Simulation summary

At the DFT (PBE) level, Ni2GaAl2 (P3m1, #156) shows a density of electronic states g(E) within roughly 0.2 eV on either side of the Fermi level of 0.265 states/eV per atom.

According to DFT-LDA, GaAlNP (Pmm2) has a volume per atom of 14.8 Å³ per atom.

At the DFT (PBEsol) level, Sb (Pm-3m) shows a ⟨vF⟩ of 15.84 10⁵ m/s.

According to rev-vdW-DF2, VMoSe4 (P-6m2, #187) (6 GPa) has a magnetic moment of 0.12 μB/atom.

At the rSCAN level, ordered Sn0.0625Ge0.0625Si0.875 (P-42m, #111) shows a calculated Eg of 0.51 eV.

According to PET-OMAD-S (machine-learned potential), ordered Hf0.5Ti0.5N (R3m, #160) has a G_Hill of 74.01 GPa, a Young's modulus (Voigt–Reuss–Hill average) of 197.1 GPa, an elastic tensor component C11 of 309.8 GPa, an elastic tensor component C12 of 144.9 GPa, an elastic tensor component C13 of 131.0 GPa and an elastic tensor component C33 of 319.7 GPa.

According to MACE-MPA-0 (machine-learned potential), MnGeO3 (R3c, #161) (ε_biax = -3.6% in the (0001) plane) has an E(ε) − E(0) of 34.27 meV per atom and an average in-plane stress (σxx + σyy)/2 (tensile > 0) of -14.66 GPa.

At the PBE+D3(BJ) level, NaInCl4 (R-3m, #166) (1.5 GPa) shows a CBM effective mass of 0.46 m_e.

At the MACE-MPA-0 (machine-learned potential) level, MoOsSe2Te2 (P2/m) (remark: without LO-TO splitting) shows a highest optical phonon frequency at Γ of 197 1/cm.

According to DFT (PBEsol), MnO (R-3m, #166) (uniaxially strained by -2% along [11-20]) has a volume per atom of 10.4 Å³ per atom. When unstrained MnO (Fm-3m) is measured, the volume is 10.99 Å³/atom (diffraction).

At the TPSS level, SrHF (F-43m, #216) shows a calculated Eg of 5.13 eV.

At the DFT (PBEsol) level, Zn6STe5 (P-4m2, #115) shows a calculated direct gap Eg,dir of 1.116 eV.